Computed values

According to LDA, TiMoSe₂Te₂ in Pm (under 1.5 GPa pressure) has an average volume per atom of 21.9 Å3/atom. At the r2SCAN level, Pd₂BiSb (palladium bismuth antimonide) in P6̄m2 shows an average volume per atom of 21.7 Å3/atom. At the rigid-ion Morse (force field) level, Mg₂TiGeO₆ in R3 (under 10 GPa pressure) shows an average volume per atom of 9.7 Å3/atom. According to LDA, Zn3InGaO6 in R3m (+2.4% biaxial strain in the (0001) plane) has an average volume per atom of 11.8 Å3/atom. According to LDA, AuSb₄ (gold antimonide) in C2/c has an average volume per atom of 26.3 Å3/atom. According to PBE, theta-TaN in P-6m2 has an average volume per atom of 10.9 Å3/atom. As measured, it has a volume of 10.78 Å³/atom (diffraction). According to PBE, Al₂O₃ (aluminum(III) oxide) in R3m (-1.5% [112̄0] uniaxial strain) has an average volume per atom of 9.3 Å3/atom. When unstrained Al2O3 (R-3c) is measured, the volume is 8.50 Å³/atom (diffraction). According to PBEsol, HfMoAs₄ (hafnium molybdenum arsenide) in Cm has an average volume per atom of 17.9 Å3/atom. At the GFN1-xTB (tight binding) level, GeSi2N4 in Pm (+1.6% uniaxial strain along [100]) shows an average volume per atom of 11.9 Å3/atom. At the r2SCAN level, GeSn5N8 in Pm shows an average volume per atom of 15.8 Å3/atom. At the PBEsol level, KScHf2O6 in Amm2 (at 5 GPa) shows an average volume per atom of 13.1 Å3/atom. At the PBE+D3(BJ) level, TaSn₃Se₅Te₃ in Pm shows an average volume per atom of 27.0 Å3/atom. At the GFN1-xTB (tight binding) level, ZrS₂ (zirconium disulphide) in P2₁/c (-0.8% equibiaxial strain in (010)) shows an average volume per atom of 20.9 Å3/atom. According to PBEsol, TlInBi₂ intermetallic in P4/mmm has an average volume per atom of 29.3 Å3/atom. At the r2SCAN level, K2TaNbO6 in P4mm (-1% biaxial strain in the (001) plane) shows an average volume per atom of 12.7 Å3/atom. At the PBE level, Cr₄Pt₂B (chromium platinum boride) in Fd3̄m shows an average volume per atom of 12.9 Å3/atom.